Calculated properties

Within MACE-MPA-0 (machine-learned potential), Ti8C3P2N3 (space group P-3m1) is found to have a VRH shear modulus G of 148.4 GPa, a Hill Young's modulus EH of 367.5 GPa, an elastic stiffness c11 of 404.0 GPa, an elastic stiffness c12 of 127.8 GPa, an elastic stiffness c13 of 165.2 GPa and an elastic stiffness c33 of 379.6 GPa.
O_i⁰ in TiSi2NbC4 (space group P3m1) (32-atom cell, from the pure elements) was studied in DFT-PBEsol, where its formation energy equals -1.58 eV.
Within DFT-HSE06, Sn_In (9-fold site) in CoAuIn3 (space group P3m1) (1 in 18) is found to have a density of states within about 0.4 eV of the Fermi energy of 0.260 states/eV per atom.
Within r2SCAN+D4, Bi5SbTe8S (space group Cm) (remark: doubtful: it includes the strain energy of another functional's geometry) is found to have an energy of mixing ΔE_mix (reference states: Bi5SbTe9 and Bi5SbS9, both in space group Cm) of 12.26 meV atom⁻¹.
RhSn4 (space group Ccce) was studied in DFT-PBEsol, where its atomic volume equals 22.7 Å³/atom.
Within DFT-r2SCAN, Ni_Rh (site 2 of 2) in VRh6Al (space group P4/mmm) (1 in 24) is found to have a cell parameter a of 5.340 Å, a unit-cell edge length c of 3.770 Å, a mean dopant–neighbour distance over the 12 closest atoms of 2.644 Å and a relative change in mean atomic volume of -0.696 %.
Within DFT-r2SCAN, InGaWO6 (space group P-421m) is found to have a calculated width of the largest electronic gap close to EF of 1.936 eV and a calculated HOMO-LUMO energy gap ΔEHL of 1.936 eV.
Within DFT-HSE06, Cr2WMoN4 (space group P3m1) is found to have a density of states within about 0.4 eV of the Fermi energy of 0.379 states/eV per atom.
Within DFT-r2SCAN, Bi substituting for Sn in TaSn2 (space group P3112) (1 in 18) is found to have a density of states within about 0.4 eV of the Fermi energy of 0.408 states/eV per atom.
Within DFT-r2SCAN, Cu_Ni in NbIrNiZn (space group I-4m2) (1 in 8) is found to have a cell parameter a of 3.912 Å, a unit-cell edge length c of 7.302 Å, a mean dopant–neighbour distance over the 12 closest atoms of 2.719 Å and a relative change in mean atomic volume of 0.407 %.
Ca2Mg3Y (space group P4/mmm) was studied in DFT (LDA) (remark: doubtful: it includes the strain energy of another functional's geometry), where its formation energy equals -0.07 eV atom⁻¹.
Na_Rb (9-fold site) in RbBr4 (space group P1) (1 in 6) was studied in B1WC, where its calculated width of the largest electronic gap close to EF equals 3.110 eV and its calculated HOMO-LUMO energy gap ΔEHL equals 3.110 eV.
Within DFT-HSE06, CdSnSCl2 (space group Cmcm) is found to have a calculated energy gap of 3.31 eV. When CdSnSCl2 (orthorhombic) is measured, the band gap is 2.87 eV.
Within rVV10, Se_Br (site 1 of 3) in ZrIBr2 (space group Amm2) (1 in 16) is found to have a density of states within about 0.4 eV of the Fermi energy of 0.419 states/eV per atom.
Within DFT-PBEsol, Ce_La in LaCo2 (space group P6/mmm) (1 in 8) (remark: doubtful) is found to have a substitution energy of 0.05 eV.
Hf3Fe2Cu (space group P4/mmm) was studied in DFT-PBEsol, where its cell parameter a equals 3.091 Å and its unit-cell edge length c equals 9.653 Å.
Within DFT-HSE06, a (110) slab of WIr2In (space group P4/mmm) (8.1 Å film) is found to have a work function Φ of 4.65 eV.
Within DFT-PBEsol, Mo_In⁰ in In2SnMoO8 (space group Cmmm) (24-atom cell) is found to have a cell spin magnetic moment of 1 μB and a highest spin moment of any atom of 0.792 μB.
Within PET-OMat-S (machine-learned potential), Nb5Ru3 (space group Cmmm) is found to have a formation energy of -0.21 eV atom⁻¹.
A (11-20) slab of Ca2Cu2PAs (space group P-6m2) (6.1 Å film) was studied in DFT-PBEsol, where its EA equals 3.79 eV.
V_Pb⁰ (site 1 of 8) in ordered PbS0.625Se0.375 (space group Pm) (32-atom cell, from the pure elements) was studied in r2SCAN+rVV10 (remark: doubtful: it includes the strain energy of another functional's geometry), where its formation energy equals 2.73 eV.
Within DFT-HSE06, Ge_B (next to 2 P and 2 Sb) in B4P2AsSb (space group Pmm2) (1 in 16) (remark: doubtful: it includes the strain energy of another functional's geometry) is found to have a substitution energy of 2.74 eV.
Within RS-DDH, Ag_Pb in lead hafnate (PbHfO3) (space group R3c) (1 in 6) is found to have a calculated width of the largest electronic gap close to EF of 3.186 eV, a calculated HOMO-LUMO energy gap ΔEHL of 1.257 eV, a cell spin magnetic moment of 1 μB and a highest spin moment of any atom of 0.227 μB. Measurements on undoped PbHfO3 (perovskite, Pbam) find a band gap of 3.4 eV (optical measurement).
Within DFT-r2SCAN, Ca_i⁰ in ordered Ba0.75Ca0.25Te (space group Cmmm) (32-atom cell) is found to have a greatest distance moved by any host atom of 0.449 Å.
As substituting for P in CaIrNiP2 (space group I-4m2) (1 in 10) was studied in r2SCAN+rVV10+SOC, where its density of states within about 0.4 eV of the Fermi energy equals 0.504 states/eV per atom.
The (11-20) surface of MgSc2Pd4Sn (space group R-3m) (4.6 Å film) was studied in vdW-DF2 (remark: doubtful: it includes the strain energy of another functional's geometry), where its specific surface energy equals 0.85 J/m^2.
Within HSE06+D3(BJ), ZrMo3S7Cl (space group P1) (close pair) is found to have a density of states within about 0.4 eV of the Fermi energy of 0.069 states/eV per atom.
Within MGGAC, a (10-10)-oriented film of Sr2Cu3Al6 (about 13 Å thick (on the ordered crystal's own axes)) is found to have a work function Φ of 2.95 eV.
The (010) surface of SiGe2N4 (space group P21/m) (7.6 Å film) was studied in PET-OMat-S (machine-learned potential), where its specific surface energy equals 2.16 J/m^2.
Bi_Be in zinc-blende beryllium sulphide (space group F-43m) (12.5% Bi) was studied in DFT-HSE06, where its calculated width of the largest electronic gap close to EF equals 1.091 eV and its calculated HOMO-LUMO energy gap ΔEHL equals 0.000 eV. Measurements on undoped BeS (F-43m) find a band gap of 5.5 eV.
Within DFT-r2SCAN, Ta substituting for Nb in LaNb2Al4 (space group I4/mmm) (1 in 8) is found to have a cell parameter a of 7.040 Å, a unit-cell edge length c of 5.479 Å, a mean dopant–neighbour distance over the 10 closest atoms of 2.858 Å and a relative change in mean atomic volume of -0.023 %.
Within DFT-r2SCAN, the (10-10) surface of TaWCo4 (space group P63mc) (4.0 Å film) is found to have a mean nearest-neighbor separation of 2.365 Å, a height difference between the highest and lowest nuclei in the film of 2.810 Å and a shortest interatomic contact of 2.246 Å.